MgS (F-43m, No. 216) / PBE0 / a-axis lattice constant 5.663 Å; vs experiment: a = 5.62 Å (zincblende)
wolframite NbInO4 / r2SCAN+D4 / a-axis lattice constant 4.850 Å / unit cell dimension b 5.780 Å / lattice constant c 5.143 Å / angle between the a and c axes 91.01 degrees; vs experiment: a = 4.836, b = 5.771, c = 5.144 Å (powder X-ray diffraction, on the paper's own axes)
Mo2FeRbO8 (P-3m1, No. 164) / LAK / a-axis lattice constant 5.710 Å / lattice constant c 7.401 Å; vs experiment: a = 5.69, c = 7.48 Å
Pd2MnSn (Fm-3m) / vdW-DF2 / spin magnetic moment μS on the manganese atom 4.02 μ_B; vs experiment: ordered moment = 4.2 μB (for Mn)
ZnY2BaO5 (Pnma, No. 62) / DFT-LDA / average volume per atom 13.1 Å^3/atom; vs experiment: volume = 13.81 Å³/atom (diffraction)
pyrochlore Ti2Y2O7 / r2SCAN0 / computed smallest valence-to-conduction band separation at the same k-point 5.67 eV
zinc-blende InSb (F-43m) / AM05 / ΔHf -0.10 eV/atom; vs experiment: formation enthalpy = -30.5 kJ/mol
ferroelectric NbLiO3 / r2SCAN meta-GGA / single-crystal elastic constant C33 240 GPa / single-crystal elastic constant C44 59.1 GPa / single-crystal elastic constant C66 72.3 GPa; vs experiment: C33 = 245 GPa (single crystal, constant field), C44 = 60 GPa (single crystal), C66 = 75 GPa (single crystal)
Fe4O5 (Cmcm) / RPBE / spin magnetic moment μS on the iron atom 3.48 μ_B / spin magnetic moment μS on the oxygen atom 0.16 μ_B
AuIn2 (Fm-3m) / BLYP / single-crystal elastic constant C33 48.3 GPa / single-crystal elastic constant C44 11.6 GPa / single-crystal elastic constant C66 11.6 GPa
Gd4GaSbS9 (Aea2) / DFT (PBEsol) / ΔHf -1.61 eV/atom
CsLaP4O12 (P21) / DFT (PBEsol) / a-axis lattice constant 7.238 Å / unit cell dimension b 9.321 Å / lattice constant c 8.870 Å / angle between the a and c axes 99.26 degrees
NaCl-type RbBr / r2SCAN+rVV10 / TO phonon wavenumber at the Brillouin zone centre 95.7 1/cm; vs experiment: zone-centre TO phonon = 89 cm⁻¹ (NaCl structure, 300 K, inelastic neutron scattering)
zircon VLuO4 / revPBE / average volume per atom 13.4 Å^3/atom; vs experiment: volume = 12.80 Å³/atom (298 K, diffraction)
Heusler Co2TiAl (Fm-3m) / DFT (PBEsol) / ΔHf -0.64 eV/atom; vs experiment: formation enthalpy = -220 kJ/mol (powder, 298 K, high-temperature direct synthesis calorimetry)
A15 GaV3 (Pm-3n, No. 223) / BEEF-vdW / spin magnetic moment μS on the vanadium atom 0.22 μ_B
GGG (Ga5Gd3O12) / B3LYP / average volume per atom 12.2 Å^3/atom; vs experiment: volume = 11.87 Å³/atom (diffraction)
cubic Ag3PO4 / DFT (PBE) / average volume per atom 14.2 Å^3/atom; vs experiment: volume = 13.68 Å³/atom (diffraction)
alpha-LiBO2 / r2SCAN meta-GGA / ΔHf -2.55 eV/atom; vs experiment: formation enthalpy = -1018 kJ/mol (monoclinic)
CdCl2 (R-3m, No. 166) / DFT (PBE) / a-axis lattice constant 3.906 Å / lattice constant c 20.175 Å; vs experiment: a = 3.854, c = 17.46 Å (hexagonal)
WK2O4 (C2/m, No. 12) / MS2 / average volume per atom 18.4 Å^3/atom; vs experiment: volume = 18.36 Å³/atom (diffraction)
Rb2CO3 (P21/c, No. 14) / r2SCAN+rVV10 / computed band gap Eg 4.29 eV
Hg3Cs2S4 (Ibam, No. 72) / B3LYP / computed smallest valence-to-conduction band separation at the same k-point 3.01 eV; vs experiment: band gap = 2.81 eV (direct)
alpha-CuN3 / RPBE (remark: of the electrons alone, at long wavelengths) / index of refraction 1.60 / linear birefringence 0.818